First-principles data

According to r²SCAN, SrSi2-type barium silicide (-1.2% (001) biaxial strain) (remark: doubtful: the gap is so narrow that the bands may be crossed or inverted) has a calculated minimum direct band gap of 0.157 eV. In the lab, BaSi2 (Pnma) shows a smallest direct gap of 1.39 eV (film, 500 nm, 295 K, direct absorption edge from photocurrent spectrum).

According to HSE06, hafnium orthosilicate (HfSiO4) (space group P4/nbm, tetragonal) has a calculated minimum direct band gap of 5.830 eV.